{"formula": "C13H12N2O2", "sg": "P-1, no. 2", "case": "(001) plane strained biaxially by +2.4%", "xc": "RS-DDH", "calculated energy band gap [eV]": 5.42}
{"formula": "Pt2NiCo21", "sg": "Immm, no. 71", "case": "at p = 6 GPa", "xc": "r²SCAN", "total magnetic moment per atom [μ_B/atom]": 1.69}
{"formula": "NbPb2O4", "sg": "I4/mmm, no. 139", "xc": "rev-vdW-DF2", "D(E) averaged from about 0.2 eV below to about 0.2 eV above EF [states/eV per atom]": 0.455}
{"formula": "TiAg2BaSSe3", "sg": "Cm, no. 8", "xc": "LDA", "remark": "doubtful: it includes the strain energy of another functional's geometry", "ΔEf [eV per atom]": -0.93}
{"formula": "1T-manganese ditelluride", "sg": "P-3m1, no. 164", "xc": "LDA", "Ku [MJ/m³]": 1.272, "local orbital moment on the most magnetic species [μ_B]": 0.053, "Hill-averaged Poisson ratio": 0.258}
{"formula": "HfPo", "sg": "F-43m, no. 216", "expt.": "HfPo (P63/mmc): volume = 23.95 Å³/atom (diffraction)", "xc": "r²SCAN", "mean atomic volume [Å³/atom]": 36.4}
{"formula": "Ni4PdCo2", "sg": "I4mm, no. 107", "xc": "rMS-RPBEl", "D(E) averaged from about 0.2 eV below to about 0.2 eV above EF [states/eV per atom]": 0.944, "degree of spin polarisation around EF [%]": -68.32, "highest spin magnetic moment among all atomic sites [μ_B]": 1.910}
{"formula": "C6H14N8NiO2", "sg": "P21/c, no. 14", "case": "at p = 8 GPa", "xc": "mTASK", "remark": "doubtful", "hole eff. mass (directional harmonic avg.) [m_e]": 3.532}
{"formula": "VNi4Si3", "sg": "Cmm2, no. 35", "xc": "HSE06", "D(E) averaged from about 0.2 eV below to about 0.2 eV above EF [states/eV per atom]": 0.368}
{"formula": "Na2AgCl3", "sg": "P-3m1, no. 164", "xc": "PBEsol", "crystal density [g/cm3]": 3.376, "avg. NN distance rNN [Å]": 2.763, "unit cell dimension a [Å]": 3.957, "unit-cell parameter c [Å]": 9.437, "average of the 6 shortest interatomic distances from the Ag site [Å]": 2.731}
{"formula": "AsFCl2", "sg": "Cm, no. 8", "case": "at p = 2 GPa", "xc": "rev-vdW-DF2", "calculated minimum direct band gap [eV]": 3.180}
{"formula": "orthorhombic iron disilicide", "case": "at p = 4 GPa", "xc": "HSE06", "remark": "doubtful: two programs disagree under PBEsol", "electron band mass [m_e]": 2.69}
{"formula": "MoMgS4", "sg": "P2/c, no. 13", "xc": "PBEsol", "ΔEf [eV per atom]": -0.63}
{"formula": "InIr4Ca2Ge3", "sg": "P-4m2, no. 115", "case": "-1.2% [001] uniaxial strain", "xc": "HISS", "mean atomic volume [Å³/atom]": 18.4}
{"formula": "AlCsTe2", "sg": "Immm, no. 71", "case": "at p = 4 GPa", "xc": "HSE06", "mean atomic volume [Å³/atom]": 34.2}
{"formula": "ordered Ta0.5Nb0.5W", "sg": "Pmmm, no. 47", "xc": "vdW-DF-cx", "ΔEf [eV per atom]": -0.07}